cubic calcium fluoride / DFT-r2SCAN / mean linear thermal expansion at 300 K in the full quasi-harmonic approximation by r2SCAN 20.3 10⁻⁶/K / share of the positive part of the expansion at 300 K that modes with a negative Grüneisen parameter cancel, by r2SCAN 0.00 % [measured: linear thermal expansion coefficient = 18.9 10⁻⁶/K (300 K)]
calcite-type indium borate / r2SCAN+rVV10 with independent particles and HSE06's gap, at long wavelengths / long-wave birefringence by independent particles 0.080 / long-wave refractive index by independent particles 1.79 [measured: refractive index = 1.7717 (at 643.8 nm, along c, minimum-deviation prism)]
K₂S₃Th (C2/m), temperature: 600, carriers: electrons, doping: 19 / strained cells' stresses (r2SCAN+rVV10) / longitudinal modulus, as AMSET was given it 67 GPa
Nd4InTe3 (I4/mmm) / DFT-r2SCAN / formation energy -1.46 eV per atom
Al₂SiTe (I-42d) / derived from AMSET without the carriers' screening of phonons (r2SCAN's bands fitted to HSE06's, with spin-orbit coupling), and from the phonons' Boltzmann equation (r2SCAN) / peak figure of merit with holes at 600 K for the lattice scaled from 300 K 0.206
CsCu3O2 (P-3m1) / Boltzmann equation in the hybrid HSE06 (remark: relaxed again to a volume 8% larger than its try's) / mean width of the phonons, as a share of their frequency, in HSE06 at 300 K 10.8 %
stannite Cu2ZnGeS4 (I-42m) / Boltzmann equation in the hybrid HSE06 / share of the lattice thermal conductivity that is tunnelling between modes at 300 K by the Boltzmann equation in HSE06 2.01 % / ratio of the best direction's lattice thermal conductivity to the worst's at 300 K by the Boltzmann equation in HSE06 1.13 / lattice thermal conductivity in its worst direction at 300 K by the Boltzmann equation in HSE06 7.38 W/(m K) / mean width of the phonons, as a share of their frequency, at 300 K by the Boltzmann equation in HSE06 2.94 % / mean lattice thermal conductivity in HSE06 at 300 K 8 W/(m K)
AuF₅Zn₂ (Cmcm) / r2SCAN0 / calculated least direct gap 2.91 eV / density 6.81 g/cm³ / energy above competing phases 153 meV/atom
rucklidgeite (PbBi2Te4) (R-3m) / Meep, on r2SCAN+rVV10 with the gap of HSE06 / wire-grid extinction ratio at 193 nm 8.4 dB / wire-grid transmittance at 193 nm 23 %
Ca₂FeLiN₂ (P4₂/mnm) / DFT-HSE06 / calculated least direct gap 1.96 eV
As₄BaMn₄Rb (P4/mmm) / DFT-r2SCAN / net magnetic moment 0.00 μB per atom
orthorhombic MgSiN2 (Pna21), (100) surface / DFT-r2SCAN / surface energy 2.10 J/m²
hexagonal lithium peroxide, temperature: 300, mass of: Li, mass: 1.0 / Boltzmann equation in r2SCAN, with Li's mass set to 1 / share of the lattice thermal conductivity that is tunnelling between modes at 300 K by the Boltzmann equation in r2SCAN, with one element's mass changed 1.06 % / share of the heat-carrying phonons' scattering that is by four-phonon collisions at 300 K by the Boltzmann equation in r2SCAN, with one element's mass changed 21.0 % / free path beyond which half of the heat is carried at 300 K by the Boltzmann equation in r2SCAN, with one element's mass changed 22.1 nm / lattice thermal conductivity along a at 300 K by the Boltzmann equation in r2SCAN, with one element's mass changed 30.73 W/(m K) / lattice thermal conductivity along b at 300 K by the Boltzmann equation in r2SCAN, with one element's mass changed 30.73 W/(m K) / lattice thermal conductivity along c at 300 K by the Boltzmann equation in r2SCAN, with one element's mass changed 20.78 W/(m K)
RuSi₂Zr₂ (C2/m) / DFT-r2SCAN / net magnetic moment 0.00 μB per atom
C₅Ca₄Co₃ (P-1), (1-11) face / DFT-r2SCAN / surface energy 1.08 J/m²
GeSc₂Te₄ (C2/m), temperature: 300 / DFT-HSE06 / lattice thermal conductivity along c at 300 K by the Boltzmann equation in HSE06 0.98 W/(m K)
Pt2Te (P63/mmc) / Eliashberg theory (on r2SCAN's linear response, with PBEsol's spin-orbit correction) / product of λ and the phonons' mean square energy 78.5 meV² / logarithmic mean energy of the phonons that couple in r2SCAN, with any correction for spin-orbit coupling 10.9 meV
Ca₂O₈Zr₃ (C2/m) / DD-r2SCANH with spin-orbit coupling / excess of the least direct gap over the band gap by DD-r2SCANH 0.11 eV
double perovskite AlCa₂O₆Ta / r2SCANh / calculated least direct gap 5.76 eV / calculated band gap with spin-orbit coupling 5.59 eV / density 5.80 g/cm³ / energy above competing phases -30 meV/atom
CoF₆Mg (R-3) / DFT-r2SCAN / shear modulus 33 GPa / Young's modulus 69 GPa
Ag₂BInS₄ (I-4), gap: HSE06, wavelength: 248, thickness: 500 / r2SCAN with independent particles and HSE06's gap, at long wavelengths / long-wave refractive index by independent particles 2.52 / long-wave birefringence by independent particles 0.030
Ba₂InSbSe₅ (Cmc2₁) / an independent-particle absorption spectrum (r2SCAN+rVV10, shifted to HSE06's gap) / calculated height of the onset of absorption above the band gap 0.73 eV / birefringence at 589 nm 0.393 / refractive index at 589 nm 3.26
CsErTe₃Zn (Cmcm) / DFT-r2SCAN / shear modulus 13 GPa / Young's modulus 33 GPa
GeIn₂S (P-4m2) / r2SCAN+rVV10 / net magnetic moment 0.00 μB per atom
GeNi₃S (Pmc2₁) / DFT-PBEsol / shear modulus 40 GPa / Young's modulus 110 GPa
As₄CdGe₂Mg (I-4) / DFT-r2SCAN / volume 24.9 Å³ per atom
KSbO3 (R-3) / r2SCAN+rVV10 / lattice thermal conductivity in its best direction at 300 K by the Boltzmann equation in r2SCAN 8.55 W/(m K)
AlTi4N3 (P63/mmc) / DFT-r2SCAN / root-mean-square Fermi velocity 2.99 10⁵ m/s / plasma frequency along a 1.66 eV / plasma frequency along b 1.66 eV / plasma frequency along c 1.79 eV
AgBO₄Zn₂ (Pc) / r2SCANh / formation energy -1.61 eV per atom
CeFO₄V (C2/m) / Boltzmann equation in r2SCAN+U / share of the lattice thermal conductivity that is tunnelling between modes at 300 K by the Boltzmann equation in r2SCAN+U 30.86 % / ratio of the best direction's lattice thermal conductivity to the worst's at 300 K by the Boltzmann equation in r2SCAN+U 1.46 / lattice thermal conductivity in its worst direction at 300 K by the Boltzmann equation in r2SCAN+U 1.23 W/(m K) / mean width of the phonons, as a share of their frequency, at 300 K by the Boltzmann equation in r2SCAN+U 7.85 % / mean lattice thermal conductivity in r2SCAN+U at 300 K 1.57 W/(m K)
Sc2Pd (Fd-3m) / DFT-r2SCAN / bulk modulus 95 GPa
Y6MnSi2S14 (P3) / DFT-HSE06 / calculated least direct gap 2.59 eV